Calculated properties

Compound & Space group & Case & Functional & Remark & Result & experiment \\
\hline
C10H6Se2 & P-1, no. 2 & at 0.5 gigapascals & HSE12 & - & theoretical direct band gap 3.333 eV & - \\
Sc-Zr-Hg compound Sc4ZrHg & P4/mmm, no. 123 & - & DFT-PBEsol & - & enthalpy of formation -0.15 eV atom⁻¹ & - \\
strontium bismuth titanium oxide SrBi2TiO6 & R3, no. 146 & at 3 gigapascals & DFT-HSE06 & - & ΔV/V -4.082 % & - \\
Ag3InP2O8 & C2/m & - & DSH & - & theoretical direct band gap 4.731 eV & - \\
Li-Mg-Mo-Pd compound Li3MgMo2Pd18 & I4mm, no. 107 & - & r2SCAN+rVV10 & - & electronic density of states near the Fermi level (within about 0.4 eV) 0.844 states/eV per atom & - \\
CuSO4 (copper sulphate) & I-4, no. 82 & at the lattice parameters of AgSO4 & GW (G0W0 from HSE06) & doubtful: the cells may be in different spin or electronic states, so their differences needn't come from the stated change & theoretical Eg 5.98 eV & - \\
Zr & Fm-3m & - & PET-MAD-S 1.6 (machine-learned potential) & - & atomic volume 23.6 Å^3/atom & Zr (Im-3m): volume = 23.72 Å³/atom (diffraction) \\
Ru3Pt2Ni & C2/m & - & DFT-HSE06 & - & lowest optical phonon frequency at Γ (imaginary shown as negative) 103.6 cm^-1 & - \\